First-principles data

crystal & symmetry & case & theory & remark & result & observed \\
\hline
Sr3Nb2CS4 & P312 & - & DFT (r2SCAN) & - & theoretical density 4.51 g cm⁻³; formation energy with respect to competing phases 123 meV/atom; atomization energy per atom 5.51 eV atom⁻¹; total density of states (TDOS) at E_F 0.17 per eV per atom & - \\
MgBeO2 & P3m1 & - & DFT (r2SCAN) & - & volume 8.5 Å^3/atom & - \\
VSb3S6 & P21/m & - & r2SCAN+rVV10 & - & volume 23.4 Å^3/atom & - \\
TiIn2C & Pmmn & - & DFT (r2SCAN) & - & total magnetic moment per atom 0.00 μ_B/atom & - \\
Al4As2Se3 & Cc, #9 & - & r2SCAN+rVV10 & - & total magnetic moment per atom 0.00 μ_B/atom & - \\
PtTi2Te4 & R-3m, #166 & - & r2SCAN+rVV10 & - & calculated energy band gap 0.00 eV & - \\
GeMoO4 & Amm2, #38 & - & DFT (r2SCAN) & - & theoretical density 5.60 g cm⁻³; formation energy with respect to competing phases 169 meV/atom; atomization energy per atom 5.27 eV atom⁻¹ & - \\
Co2GaB & Cmcm, #63 & - & DFT (r2SCAN) & - & total magnetic moment per atom 0.57 μ_B/atom & - \\
TiVO4 & P21 & - & r2SCAN+U & - & enthalpy of formation -2.87 eV atom⁻¹ & - \\
MgZrSnO4 & Pc, #7 & - & r2SCAN+rVV10 & - & enthalpy of formation -2.81 eV atom⁻¹ & - \\
Cr3As & Pm-3n, #223 & - & DFT (r2SCAN) & - & largest site-resolved magnetic moment 2.32 μ_B; volume magnetization μ_0M 0.00 T; Fermi-level spin polarization magnitude 0.00 %; lowest energy among non-FM spin configurations, referenced to FM -64 meV per magnetic atom & - \\
beta-GeSe2 & P21/c & - & r2SCAN+rVV10 & - & enthalpy of formation -0.29 eV atom⁻¹ & formation enthalpy -102 kJ/mol, or -0.353 eV per atom (by combustion calorimetry in fluorine) \\
CeAgCl6 & P21/c, #14 & - & hybrid DFT (HSE06) & - & average altermagnetic splitting ⟨ΔE⟩ from HSE06 0.014 eV & - \\
TiMn8Ir5 & Cmmm, #65 & - & DFT (r2SCAN) & - & largest site-resolved magnetic moment 3.62 μ_B; volume magnetization μ_0M 0.00 T; Fermi-level spin polarization magnitude 0.00 %; lowest energy among non-FM spin configurations, referenced to FM -319 meV per magnetic atom & - \\
InS & Pnnm, #58 & - & DFT (r2SCAN) & - & total magnetic moment per atom 0.00 μ_B/atom & - \\
BeBr2 & Pca21, #29 & - & rev-vdW-DF2 & - & volume 24.4 Å^3/atom & BeBr2 (Ibam): volume 26.77 Å³/atom (diffraction) \\
Pt3Se2 & P-62m, #189 & - & r2SCAN+rVV10 & - & enthalpy of formation -0.06 eV atom⁻¹ & - \\
Ca3InSbTe3 & Pm-3m & (310) surface & r2SCAN+rVV10 & perhaps lowered by a distortion & surface energy 0.56 J/m^2 & - \\
NiCuAuSe & Cmcm, #63 & - & r2SCAN+rVV10 & - & largest site-resolved magnetic moment 0.70 μ_B; volume magnetization μ_0M 0.14 T; Fermi-level spin polarization magnitude 3 % & - \\
SrMn2GaAsO3 & I4mm, #107 & (114) surface plane & DFT (r2SCAN) & - & surface energy 0.92 J/m^2 & - \\
VCr4Sb5 & P63/mmc, #194 & - & DFT (r2SCAN) & - & largest site-resolved magnetic moment 3.26 μ_B; volume magnetization μ_0M 0.00 T; Fermi-level spin polarization magnitude 0.00 %; lowest energy among non-FM spin configurations, referenced to FM -99 meV per magnetic atom & - \\
CaS3O9 & C2 & - & hybrid DFT (HSE06) & - & total magnetic moment per atom 0.00 μ_B/atom & - \\
CoFe2F8 & C2/m & - & r2SCAN+U & - & total magnetic moment per atom 0.00 μ_B/atom & - \\
ZnMo4O8 & C2, #5 & - & r2SCAN+U & - & largest site-resolved magnetic moment 1.64 μ_B; volume magnetization μ_0M 0.00 T & - \\
Cr2Mn4GeSiC2 & Amm2 & double counting: fixed, bands: pbesol, kelvin: 600 & PBEsol+DMFT at 600 K with a fixed double counting & - & magnetic-ion share of the DMFT DOS at the gap edge where that share is smaller (0 if gapless or if a wide band sets the gap) 0.00 % & - \\
Bi2O3 & P32, #145 & - & DFT (r2SCAN) & - & theoretical density 7.49 g cm⁻³; formation energy with respect to competing phases 85 meV/atom; atomization energy per atom 3.82 eV atom⁻¹ & Bi2O3 (P21/c): cohesive energy 1735.6 kJ/mol, or 3.5977 eV per atom (298.15 K, enthalpy of atomisation at 298 K); Bi2O3 (bismite, P21/c): density 9200 kg/m³, or 9.2 g/cm³ (298 K) \\
BaZnSnSe4 & Cc, #9 & - & DFT (r2SCAN) & - & enthalpy of formation -1.13 eV atom⁻¹ & - \\
LiBe4In4Al5Si6N20 & Pc & gap: HSE06, wavelength: 589, thickness: 500 & r2SCAN with independent particles and HSE06's gap, at long wavelengths & - & static refractive index in the independent-particle approximation 2.10; long-wavelength birefringence in the independent-particle approximation 0.039 & - \\
Ac2MgIn & Fm-3m & - & DFT (r2SCAN) & - & enthalpy of formation -0.35 eV atom⁻¹ & - \\
La2Re3O9 & I23 & - & hybrid DFT (HSE06) & - & calculated E_g^dir 2.00 eV; theoretical density 8.78 g cm⁻³; formation energy with respect to competing phases 28 meV/atom & - \\
HfNb3Mn4Ge4 & P-62m, #189 & - & DFT (LDA) & the magnetic order is undecided & largest site-resolved magnetic moment 1.25 μ_B; volume magnetization μ_0M 0.00 T; Fermi-level spin polarization magnitude 1 %; lowest energy among non-FM spin configurations, referenced to FM -33 meV per magnetic atom & - \\
K2CoO3 & P21/m, #11 & - & DFT (r2SCAN) & - & volume 17.2 Å^3/atom & - \\